DFT results

Within PBE+D3(BJ), bromine replacing selenium in TiSSe (P-6m2) (1-in-8 replacement) is found to have a lattice constant a of 3.372 Å, a c-axis length of 12.03 Å, a doped-site bond distance d_avg, averaged over the 3 nearest neighbours of 2.631 Å and a ΔV_atom/V_atom of 0.456 %. Within PBEsol, Si substituting for Al (site 2 of 2) in Al2GaP3 (P3m1) (1 in 8) (remark: doubtful: it includes the strain energy of another functional's geometry) is found to have a ΔE_sub of 1.54 eV. Within PBE, Bi2Sb2PO4Cl (Cm) is found to have a ΔHf of -0.93 eV per atom. Within PET-OMat-S (machine-learned potential), Ba2Mg3HfZrCo2 (Pm) is found to have a cell volume per atom of 25.3 Å^3/atom. A (110) slab of PbSnO3 (lead metastannate) (Cmcm) (film thickness 12.4 Å) was studied in r2SCAN, where its calculated band-gap energy equals 2.17 eV. Measurements on bulk PbSnO3 (Fd-3m) find a band gap of 2.8 eV (powder, UV-vis diffuse reflectance). NaSbSSe (R3m) was studied in r2SCAN, where its me* equals 0.22 m_0. Within PBEsol, the AgO4I(001) surface (I41/a) (film thickness 5.8 Å) is found to have a surface energy of 0.20 J/m^2. Within PBEsol, InGaO3 (R-3) is found to have a cell volume per atom of 11.1 Å^3/atom. In the lab, InGaO3 (P63/mmc) shows a volume of 11.42 Å³/atom (diffraction). A (0001) film of Au2Ag (about 14 Å thick ({111} on the underlying cubic axes), with Ni for the outermost Au) was studied in LDA, where its net magnetization equals 0.17 μB per atom. Within PBE, a neutral nitrogen vacancy (site 8 of 8) in SnGe3Si2N8 (Pm) (28 atoms per supercell) is found to have a maximum atomic displacement in the host lattice of 0.188 Å. Ga8Se5S3 (P3m1) was studied in PBE+D4 (remark: doubtful: it includes the strain energy of another functional's geometry), where its ΔHf equals -0.60 eV per atom. A neutral hydrogen interstitial in 6R-tantalum(IV) sulfide (Ta-rich environment, 24 atoms per supercell) was studied in vdW-DF (remark: doubtful: it includes the strain energy of another functional's geometry), where its E_f equals -0.40 eV. Ti2CN (P4/mmm) was studied in PW91, where its average DOS within approximately ±0.2 eV of the Fermi level equals 0.320 states/eV per atom and its average vF equals 5.936 10⁵ m/s. Within PBEsol+D3(BJ), AuAlSe2 (Pmn21) (remark: doubtful: the gap is so narrow that the bands may be inverted) is found to have a harmonic mean of the directional hole effective masses of 0.228 m_0. Within HSE06@PBE, Rb substituting for Cs in CsKSBr3I3 (R3m) (1 in 4) is found to have a calculated max. energy gap near EF of 1.478 eV and a calculated highest occupied to lowest unoccupied eigenvalue gap of 1.478 eV. Within PBEsol, a neutral As vacancy (site 1 of 2) in TiAs (P63/mmc) (32-atom cell) is found to have an avg. 1NN radial relaxation around the defect (+ outward, − inward) of -0.021 Å and a maximum atomic displacement in the host lattice of 0.068 Å. Within WC, the (100) surface of IrPtSi2 (Pmn21) (3.5 Å film) is found to have a WF of 4.73 eV. Within PBE+D3(BJ), chlorine replacing sulfur (next to 3 Nb) in NbMoS4 (P-6m2) (1-in-16 replacement) is found to have an average DOS within approximately ±0.4 eV of the Fermi level of 0.280 states/eV per atom. Within PET-OMat-S (machine-learned potential), the (111) surface of L12 Fe3Ga (Pm-3m) (4.2 Å film) is found to have a surface energy of 1.78 J/m^2. Within r2SCAN, Sr3As4 (Fdd2) is found to have a ΔHf of -1.16 eV per atom. L12 FeCu3 (Pm-3m) was studied in PBEsol (remark: not the ground state), where its net magnetization equals 0.65 μB per atom. the half-Heusler MnCoSb(110) surface (F-43m) (film thickness 8.2 Å) was studied in PBE, where its average DOS within approximately ±0.2 eV of the Fermi level equals 0.942 states/eV per atom, its spin polarization near EF equals 53.94 % and its largest single-site spin moment (m_max) equals 3.356 μB. Within PBEsol, GeSiO4 (Pmn21) is found to have a calculated min. direct gap of 2.900 eV. Within MACE-MPA-0 (machine-learned potential), PdPtSbBi (P3m1) is found to have a second-order elastic constant C44 of 25.08 GPa, a ν_VRH of 0.381, a longitudinal sound velocity vl (polycrystalline) of 3.429 km s⁻¹, a speed of sound (shear waves, polycrystal) of 1.504 km s⁻¹ and an elastic Debye temperature θD of 179.4 K. Within PBEsol, the (100) surface of Ag2SnTe3 (Imm2) (6.8 Å film) is found to have an average DOS within approximately ±0.2 eV of the Fermi level of 0.340 states/eV per atom. Within PBEsol, a (110) slab of Sn (tin) (Fm-3m) (film thickness 8.4 Å) is found to have an average DOS within approximately ±0.2 eV of the Fermi level of 0.647 states/eV per atom. A (100) slab of Li3PS4 (lithium orthothiophosphate) (I-42m) (film thickness 5.5 Å) was studied in PW91, where its calculated band-gap energy equals 2.73 eV. The (11-20) surface of InGaAlAs3 (P3m1) (6.3 Å film) was studied in PBE, where its EA equals 4.66 eV. Sc9Al2InN12 (C2/m) was studied in PBE (remark: doubtful), where its me* equals 0.34 m_0. Within mBJ, cadmium replacing aluminum (site 2 of 2) in ScGaAl2N4 (Pm) (1-in-8 replacement) is found to have a total magnetization of the cell of 1 μB and a largest single-site spin moment (m_max) of 0.370 μB. Within PBEsol, Sc3B5As8 (Pm) is found to have a ΔHf of -0.21 eV per atom. Within HSE06@PBE, the (010) surface of Li4SiGeO6 (Cm) (9.5 Å film) is found to have an EA of 1.41 eV.